Simulation summary

DFT-PBE run on HfNbGe2O8 (P-4m2) finished: volume per atom = 10.9 Å³ per atom
CHGNet 0.3.0 (machine-learned potential) run on BaAg2As2 (I4/mmm, no. 139), under 20 GPa finished: volume per atom = 19.5 Å³ per atom
DFT-PBEsol run on Ti4VCN4 (Immm), -0.8% biaxial strain in the (001) plane finished: volume per atom = 9.1 Å³ per atom
MACE-MPA-0 (machine-learned potential) run on CaAl2HfO6 (R32, no. 155) finished: volume per atom = 10.1 Å³ per atom
MACE-MPA-0 (machine-learned potential) run on CdMgS2 (R3m) finished: volume per atom = 24.7 Å³ per atom
DFT-PBEsol run on Ta5N6 (P6_3/mcm, no. 193), (0001) in-plane biaxial strain of +1% finished: volume per atom = 11.0 Å³ per atom [experiment: unstrained Ta5N6 (P63/mcm): volume 10.92 Å³/atom (diffraction)]
GFN1-xTB (tight binding) run on ordered In0.5Ga1.5O3 (Cm, no. 8) finished: volume per atom = 11.9 Å³ per atom
CHGNet 0.3.0 (machine-learned potential) run on Na3As-type Na3Sb finished: volume per atom = 30.4 Å³ per atom [experiment: volume 29.48 Å³/atom (diffraction)]
DFT-PBE run on WMo3Ir2Pt2 (Pmm2) finished: volume per atom = 15.2 Å³ per atom
DFT (LDA) run on ZrGeO4 (Cmmm, no. 65), uniaxially strained by +1% along [100] finished: volume per atom = 10.9 Å³ per atom [experiment: unstrained ZrGeO4 (I41/a): volume 10.41 Å³/atom (diffraction)]
revPBE+D3(BJ) run on K4CdP2 (R-3m, no. 166), uniaxially strained by +1% along [0001] finished: volume per atom = 35.1 Å³ per atom
PET-MAD-S 1.6 (machine-learned potential) run on TaNbMoSi6 (P2, no. 3), uniaxially strained by +2% along [001] finished: volume per atom = 14.2 Å³ per atom
DFT-PBE run on Tl2Ba2CuO6 (Cmce, no. 64), (001) in-plane biaxial strain of -1.6% finished: volume per atom = 16.4 Å³ per atom [experiment: unstrained Tl2Ba2CuO6 (Cmce): volume 15.87 Å³/atom (diffraction)]
PW91 run on ZrMoN2 (R-3m, no. 166) finished: volume per atom = 11.1 Å³ per atom
DFT-PBE run on pyrochlore Y2Hf2O7 (Fd-3m, no. 227), uniaxially strained by +1% along [001] finished: volume per atom = 13.3 Å³ per atom
DFT-PBE run on PdPt3SiGe3 (Pm, no. 6) finished: volume per atom = 16.6 Å³ per atom